## BaAuAl₂Ge (I4mm, tetragonal)
PBEsol results
mean density of states in a window of roughly ±0.4 eV centred on EF: 0.329 states/eV per atom

## Rh₂NiGa₃ (P4/mmm, tetragonal), (101)-oriented surface, film thickness 11.3 Å
PBEsol results
mean density of states in a window of roughly ±0.2 eV centred on EF: 0.624 states/eV per atom

## Ta₃Mo₂Rh, (010) slab, thickness ≈ 13 Å, indexed as {110} in the underlying cubic cell, W substituted for the outermost Mo
PBEsol results
vacuum work function: 4.89 eV

## Ir₃Cu₂ (R-3m, rhombohedral), (10-11)-oriented surface, film thickness 4.6 Å
PBEsol results
remark: doubtful: the cells may differ in a second way, such as a distortion that only some of them made, so their differences needn't come from the stated change
vacuum work function: 5.21 eV

## TaIr₂ (Cmmm, orthorhombic), (010)-oriented surface, film thickness 18.0 Å
r2SCAN results
mean nearest-neighbour (NN) spacing: 2.722 Å
slab thickness between the outermost nuclei: 15.91 Å
smallest interatomic separation: 2.696 Å

## SrPtGa₃ (Cmcm, orthorhombic)
MACE-MPA-0 (machine-learned potential) results
remark: without LO-TO splitting
highest phonon wavenumber at q = 0 (without LO–TO splitting): 178 1/cm

## Mo₃S₃Se₂Te (P3m1, trigonal), As incorporated on the Te sublattice, 1 out of 4
r2SCAN+D3(BJ) results
unit-cell edge length a: 3.269 Å
unit-cell edge length c: 19.04 Å
average nearest-neighbor distance at the 3-coordinate dopant site: 2.553 Å
lattice volume change on a per-atom basis: -1.333 %

## Na₃NbS₂Se₂ (Fmm2, orthorhombic), P incorporated on the Se sublattice, 1 out of 8
PBEsol results
substitution energy E_sub: 2.57 eV

## β-cristobalite silicon(IV) oxide (I-42d, tetragonal), Ir incorporated on the Si sublattice, 1 out of 16
TM results
theoretical largest spacing between adjacent energy levels near the Fermi level: 2.141 eV
theoretical gap between the highest occupied and lowest unoccupied levels: 1.164 eV
measured: undoped SiO2 (quartz, P3121): band gap 9.0 eV (approximate)

## Y₆P₅As (C2/m, monoclinic), (010)-oriented surface, film thickness 6.0 Å
r2SCAN results
vacuum work function: 3.81 eV

## triclinic cupric tungstate, (110)-oriented surface, film thickness 3.4 Å
HSE06 results
remark: not the ground state
electron affinity (EA): 4.96 eV

## TaMo₂S₆ (Cm, monoclinic), isolated sheet, 2-layer
rVV10 results
vacuum work function: 5.98 eV

## Ca₂Y₄AlGaO₂ (I4/mmm, tetragonal)
optB88-vdW results
remark: doubtful: it includes the strain energy of another functional's geometry
E_form: -1.55 eV atom⁻¹

## Sc₃Ir₂Zn (P4/mmm, tetragonal), (101)-oriented surface, film thickness 9.1 Å
r2SCAN+D3(BJ)-ATM results
surface energy: 2.39 J m-2

## Hf₂Zr₃C₅ (C2/m, monoclinic)
HISS results
mean density of states in a window of roughly ±0.2 eV centred on EF: 0.086 states/eV per atom

## PdCu₃ (I4/mmm, tetragonal), (100)-oriented surface, film thickness 7.4 Å
HISS+SOC results
theoretical energy gap: 0.00 eV
measured: bulk PdCu3 (Fm-3m): band gap 0 eV (a metal, no gap)

## AuCu₃ (Pmmm, orthorhombic), (110)-oriented surface, film thickness 4.3 Å
HSE06 results
remark: doubtful
mean density of states in a window of roughly ±0.2 eV centred on EF: 0.308 states/eV per atom

## Y₃Se₂ (P-3m1, trigonal), Te incorporated on the Se sublattice, 1 out of 14
HSE06 results
substitution energy E_sub: 1.12 eV

## TaB₂ (tantalum diboride) (I4₁/amd, tetragonal)
PET-MAD-S 1.6 (machine-learned potential) results
atomic volume: 9.1 Å³/atom
measured: TaB2 (P6/mmm): volume 8.93 Å³/atom (diffraction)

## GaAl₃N₂P₂ (P3m1, trigonal), B incorporated on the Ga sublattice, 1 out of 4
r2SCAN+D3(BJ) results
remark: doubtful: the cell isn't fully relaxed
substitution energy E_sub: -0.33 eV

## Ag3VSe4 (P-43m), neutral V-on-Ag antisite, 32-atom cell, from the pure elements
PBEsol results
remark: doubtful
formation enthalpy: -0.43 eV

## CaMg₅Cu₂ (Immm, orthorhombic), (010)-oriented surface, film thickness 4.1 Å
PET-MAD-S 1.6 (machine-learned potential) results
surface energy: 0.79 J m-2

## Nb₂VWC₃ (R3m, rhombohedral), (11-20)-oriented surface, film thickness 4.6 Å
HSE06 results
theoretical energy gap: 0.00 eV

## alpha-germanium(II) selenide, Re incorporated on the Ge sublattice, 1 out of 16
HSEsol results
remark: doubtful: the run may have ended in a false, metastable or unconverged electronic or spin state
theoretical gap between the highest occupied and lowest unoccupied levels: 0.000 eV